First-principles data

## TlGaPAs (Pmm2)
DFT (PBE) results
formation energy per atom: -0.09 eV atom⁻¹

## CsKMgSe$_{2}$ (P$\bar{4}$m2)
GLLB-SC results
computed bandgap energy: 4.00 eV

## TlGaTe2 (I4/mcm), -1.5% uniaxial strain along [001]
DFT (PBE) results
V/N: 31.9 Å³ per atom
experiment: unstrained TlGaTe2 (I4/mcm): volume = 30.48 Å³/atom (diffraction)

## KGeAsCl$_{2}$ (P$\bar{6}$m2)
PET-OMat-S (machine-learned potential) results
remark: without LO-TO splitting
highest Γ-point phonon frequency: 230 cm-1

## AuCu3-type ScIn$_{3}$
DFT-LDA results
density of states within about 0.2 eV of the Fermi energy: 0.491 states/eV per atom
average Fermi velocity: 6.609 10⁵ m/s

## GeSi$_{2}$C$_{2}$ (R3m)
vdW-DF results
formation energy per atom: 0.68 eV atom⁻¹

## InGaAlSb3 (Pmm2)
DFT (PBEsol) results
remark: doubtful: the gap is so narrow that the bands may be inverted
hole effective mass m$_{h}$* harmonically averaged over directions: 0.050 m_0

## zirconium(III) nitride (F$\bar{4}$3m), using the NbN cell parameters
PW91 results
density of states within about 0.2 eV of the Fermi energy: 0.323 states/eV per atom
average Fermi velocity: 6.977 10⁵ m/s

## ordered Sn$_{0.5}$Ge$_{0.25}$Si$_{0.25}$O$_{2}$ (Pm)
hybrid DFT (HSE06) results
computed smallest direct gap: 3.336 eV

## ordered Hg$_{0.25}$Zn$_{0.75}$S$_{0.75}$Se$_{0.25}$ (P3m1)
AM05 results
V/N: 21.5 Å³ per atom

## ordered Mg$_{0.5}$Zn$_{0.5}$O (P$\bar{4}$m2), [100]–[001] shear strain: +5.4%
GW (G0W0@PBE) results
computed smallest direct gap: 3.816 eV
experiment: Mg0.5Zn0.5O (alloy, P63mc): band gap = 4.5 eV (film)

## LaRuFe$_{2}$O$_{6}$ (R3)
DFT-LDA results
remark: doubtful
computed bandgap energy: 0.00 eV

## ordered AlP$_{0.5}$As$_{0.5}$ (R3m), (0001) plane strained biaxially by +1.5%
DFT (PBEsol) results
static dielectric constant κ: 11.2

## cubic barium titanium oxide (Pm$\bar{3}$m), ε_[110] = -0.5%, uniaxial
DFT (r2SCAN) results
average electron effective mass: 0.64 m_0
experiment: unstrained BaTiO3 (P4mm): electron mass = 6.5 m_e

## K2MgCrF6 (I4/mmm), at 5 GPa
TASK results
magnetization M: 0.40 Bohr magnetons per atom

## Pt$_{2}$AuAg (P2/m)
AM05 results
density of states within about 0.2 eV of the Fermi energy: 0.491 states/eV per atom
average Fermi velocity: 6.230 10⁵ m/s